Computed values

crystal  space group  case  theory  remark  result  measured
BiZn₂ScO₆  R3  -  DFT (r2SCAN)  -  lattice constant a 5.319 Å; lattice constant c 14.28 Å; density 6.845 g/cm³; mean distance to the nearest neighbour 2.015 Å  -
AgHg2BS4  I-4  -  RPA@r2SCAN  -  formation energy -0.31 eV per atom  -
Ga₄InAs₂Sb₃  R3m  -1.5% uniaxial strain along [0001]  r2SCAN+SOC  -  density of states within about 0.2 eV of the Fermi level 0.018 states/eV per atom  -
3R-tantalum(IV) sulfide  -  +2% biaxial strain in the (0001) plane, other dimensions held  r2SCAN+D3(BJ)  -  mean distance to the nearest neighbour 2.484 Å; shortest distance from S to its first shell of neighbours 2.483 Å; longest distance from S to its first shell of neighbours 2.485 Å  -
NiCoScB₂  I4̄m2  on the lattice of YCoNiB2  hybrid DFT (HSE06)  -  computed band gap 0.00 eV  -
Cd₃SeS₂  Cmc2₁  -  hybrid DFT (HSE06)  -  computed band gap 2.00 eV  -
W₂MoZrN₂  Amm2  -  optB86b-vdW  -  density of states within about 0.2 eV of the Fermi level 0.621 states/eV per atom  -
InRh₂Ti  Fm3̄m  -  PBEsol+D3(BJ)-ATM  without LO-TO splitting  highest zone-center phonon 214 cm⁻¹  -
GaZn₂AuLa  I4mm  -  DFT (LDA)  -  density of states within about 0.2 eV of the Fermi level 0.517 states/eV per atom  -
ZnBa₂O₃  Cmc2₁  -  DFT-PBEsol  -  volume 17.7 Å³ per atom  ZnBa2O3 (C2/c): volume 17.36 Å³/atom (diffraction)
Al₄CdPdY₂  Amm2  -  AM05  -  density of states within about 0.2 eV of the Fermi level 0.397 states/eV per atom  -
Co2Si  P-62m  -  hybrid DFT (HSE06)  -  volume 11.2 Å³ per atom  Co2Si (Pnma): volume 10.89 Å³/atom (diffraction)